Calculated properties

Crystal; Space group; System; Functional; Remark; Result; measured
Hf3VC4; I4/mmm; -; BEEF-vdW; -; ΔHf -0.8 eV atom⁻¹; -
CaH4O2BrCl; No. 44; -; MS1; doubtful; hole conductivity effective mass (directional harmonic mean) 2.011 m_e; -
BiGaF6; No. 148; -1% biaxial strain in the (11-20) plane; r2SCAN; -; "energy difference ΔE with respect to the unstrained lattice 0.606 meV atom⁻¹; average in-plane stress (σxx + σyy)/2 (tensile > 0) -0.656 GPa"; -
ordered Mg0.25Hg0.75S0.5Se0.5; No. 160; -; r²SCAN+rVV10; -; average volume per atom 26 Å^3/atom; -
LiC2S2; C2/m; -; r2SCAN; -; average volume per atom 19 Å^3/atom; -
ordered Zr0.5Hf0.5N; No. 59; -; rSCAN; doubtful: it includes the strain energy of another functional's geometry; ΔHf -2.0 eV atom⁻¹; -
CdPb2SeTe2; No. 119; -; PBEsol+SOC; -; average volume per atom 40 Å^3/atom; -
B7P2As3Sb2; No. 160; -; PBEsol; -; average volume per atom 14 Å^3/atom; -
YPt2Ge2; No. 139; -; OFR2; -; average volume per atom 18 Å^3/atom; -
RbKNa4H6; C2/m; -; HSE06; doubtful: it includes the strain energy of another functional's geometry; enthalpy of mixing ΔH_mix from the Immm end members KNa2H3 and RbNa2H3 1.391 meV atom⁻¹; -
ZrSeS; No. 8; -; SevenNet-0+D3(BJ) (machine-learned potential); -; ΔHf -1.5 eV atom⁻¹; -
CsBaBr3; No. 167; -; optB88-vdW; doubtful; hole conductivity effective mass (directional harmonic mean) 1.443 m_e; -
HfNbCN; No. 51; -; PET-MAD-S 1.6 (machine-learned potential); -; average volume per atom 11 Å^3/atom; -
NaIO3; No. 161; -; r2SCAN; -; "relative permittivity εr (electronic contribution, averaged over directions) 3.358; mean long-wavelength refractive index 1.833; extraordinary minus ordinary refractive index -0.089"; NaIO3 (orthorhombic, Pnma): refractive index 1.58 (at 589 nm, least principal value)
cubic AlF3; -; -; PBEsol; -; static dielectric constant ε0 5; AlF3 (R-3c): static permittivity 6
SrHfO3; Cmcm; on the lattice of SrPtO3; evGW@r²SCAN; -; computed lowest direct band-gap energy E_dir 5.420 eV; SrHfO3 (Pnma): band gap 6.1 eV (film, spectroscopic ellipsometry)
SiC; No. 156; -1.5% biaxial strain in the (11-20) plane; PBEsol; -; computed band gap Eg 1.4 eV; unstrained SiC (α, P63mc): band gap 3.03 eV (0 K)
LuRu2B2; I4/mmm; -; PBEsol+U; -; computed band gap Eg 0.0 eV; -
In2CoNiSb2; No. 160; +1% biaxial strain in the (10-10) plane; PET-OMat-S (machine-learned potential); -; average volume per atom 20 Å^3/atom; -
ordered Hf0.5Ti0.5Se3; No. 6; on the lattice of HfTiS6; r2SCAN; -; computed band gap Eg 0.0 eV; -
Zr3TiS8; R-3m; at 4 GPa; r²SCANh; -; computed band gap Eg 0.8 eV; -
NiCuSn; No. 139; -; LDA; -; lowest Γ-point phonon frequency excluding acoustic modes (imaginary reported as negative) 100.8 1/cm; -
Zn5Cu4; I4/mmm; at 8 GPa; r2SCAN; -; DOS within ~0.2 eV of EF 0.197 states/eV per atom; -
TiMoSSe3; P3m1; +0.8% biaxial strain in the (0001) plane; HISS; doubtful; computed band gap Eg 0.3 eV; -